Calculated properties

formula	space group	system	functional	remark	result	experiment
Cu3Au-type Ag3Au	-	using the Ag3In cell parameters	BLYP	doubtful	D(E) averaged from about 0.2 eV below to about 0.2 eV above EF 0.315 states/eV per atom	-
ReGa2 intermetallic	P63/mmc, no. 194	-	GGA-PBEsol	-	D(E) averaged from about 0.2 eV below to about 0.2 eV above EF 0.345 states/eV per atom; Drude plasma energy ħω_p averaged over directions 3.651 eV; basal-plane Drude plasma energy ħω_p 3.818 eV; free-carrier plasma energy in the c direction 3.292 eV; directionally averaged resistivity–mean free path product 18.14 10⁻¹⁶ Ω m²; ρλ figure of merit for basal-plane transport 17.25 10⁻¹⁶ Ω m²	-
Ti2NbC2N	I4mm, no. 107	-	PW91	-	D(E) averaged from about 0.2 eV below to about 0.2 eV above EF 0.352 states/eV per atom	-
TiAl3-type TaGa3	-	-	optB88-vdW	-	D(E) averaged from about 0.2 eV below to about 0.2 eV above EF 0.242 states/eV per atom; mean magnitude of the group velocity on the Fermi surface 3.762 10⁵ m/s	-
TiNbCN	Pmm2, no. 25	-	WC	-	D(E) averaged from about 0.2 eV below to about 0.2 eV above EF 0.752 states/eV per atom; mean magnitude of the group velocity on the Fermi surface 2.580 10⁵ m/s	-
titanium(IV) carbide (TiC)	Fm-3m, no. 225	using the ZrC cell parameters	r2SCAN meta-GGA	-	D(E) averaged from about 0.2 eV below to about 0.2 eV above EF 0.150 states/eV per atom; mean magnitude of the group velocity on the Fermi surface 6.132 10⁵ m/s	-
MoAg	Pmma	-	LDA+SOC	-	D(E) averaged from about 0.2 eV below to about 0.2 eV above EF 0.828 states/eV per atom; mean magnitude of the group velocity on the Fermi surface 3.835 10⁵ m/s	-
cubic Laves phase HfW2	-	-	GGA-PBEsol	-	D(E) averaged from about 0.2 eV below to about 0.2 eV above EF 0.416 states/eV per atom; Voigt–Reuss–Hill shear modulus 98.63 GPa; Young's modulus (Voigt–Reuss–Hill average) 259.9 GPa; C11 351.2 GPa; C12 180.3 GPa; C44 108.6 GPa	-
Ti2GaC MAX phase	P63/mmc, no. 194	using the Ti2AlC cell parameters	DFT-LDA	-	D(E) averaged from about 0.2 eV below to about 0.2 eV above EF 0.340 states/eV per atom	-
columbium carbide (NbC)	P63/mmc, no. 194	using the NbN cell parameters	r2SCAN meta-GGA	-	D(E) averaged from about 0.2 eV below to about 0.2 eV above EF 0.516 states/eV per atom; Voigt–Reuss–Hill shear modulus 131.8 GPa; Young's modulus (Voigt–Reuss–Hill average) 353.4 GPa; C11 653.4 GPa; C12 256.8 GPa; C13 216.0 GPa	unstrained NbC (Fm-3m): shear modulus = 198 GPa (room-temperature experiment of Brown et al. 1966), Young's modulus = 580 GPa
WHfC2 (tungsten hafnium carbide)	P-6m2, no. 187	-	r2SCAN meta-GGA	-	D(E) averaged from about 0.2 eV below to about 0.2 eV above EF 0.304 states/eV per atom; mean magnitude of the group velocity on the Fermi surface 7.370 10⁵ m/s; Drude plasma energy ħω_p averaged over directions 6.039 eV; basal-plane Drude plasma energy ħω_p 5.181 eV; free-carrier plasma energy in the c direction 7.464 eV; directionally averaged resistivity–mean free path product 10.93 10⁻¹⁶ Ω m²	-
Li2RhIn	F-43m	on the lattice of Li2AgIn	GGA-PBEsol	-	D(E) averaged from about 0.2 eV below to about 0.2 eV above EF 0.399 states/eV per atom; mean magnitude of the group velocity on the Fermi surface 6.814 10⁵ m/s	-
CoAuAl2 intermetallic	Fm-3m, no. 225	-	r2SCAN meta-GGA	-	D(E) averaged from about 0.2 eV below to about 0.2 eV above EF 0.604 states/eV per atom; mean magnitude of the group velocity on the Fermi surface 5.097 10⁵ m/s; Voigt–Reuss–Hill shear modulus 28.48 GPa; Young's modulus (Voigt–Reuss–Hill average) 80.87 GPa; C11 171.4 GPa; C12 166.3 GPa	-
PtCu3 intermetallic	Pm-3m, no. 221	-	GGA-PBEsol	-	D(E) averaged from about 0.2 eV below to about 0.2 eV above EF 0.449 states/eV per atom; Voigt–Reuss–Hill shear modulus 64.74 GPa; Young's modulus (Voigt–Reuss–Hill average) 175.1 GPa; C11 243.9 GPa; C12 174.1 GPa; C44 97.80 GPa	-
B11 TiAg	P4/nmm	+3% biaxial strain in the (001) plane, other dimensions held	r2SCAN meta-GGA	-	D(E) averaged from about 0.2 eV below to about 0.2 eV above EF 0.420 states/eV per atom; Drude plasma energy ħω_p averaged over directions 4.159 eV; basal-plane Drude plasma energy ħω_p 4.607 eV; free-carrier plasma energy in the c direction 3.073 eV; directionally averaged resistivity–mean free path product 19.96 10⁻¹⁶ Ω m²; ρλ figure of merit for basal-plane transport 17.20 10⁻¹⁶ Ω m²	-
Ag2CuIn intermetallic	I-4m2, no. 119	using the Ag2CuAl cell parameters	GGA-PBEsol	-	D(E) averaged from about 0.2 eV below to about 0.2 eV above EF 0.291 states/eV per atom; Drude plasma energy ħω_p averaged over directions 8.605 eV; basal-plane Drude plasma energy ħω_p 8.890 eV; free-carrier plasma energy in the c direction 8.006 eV; directionally averaged resistivity–mean free path product 8.542 10⁻¹⁶ Ω m²; ρλ figure of merit for basal-plane transport 8.110 10⁻¹⁶ Ω m²	-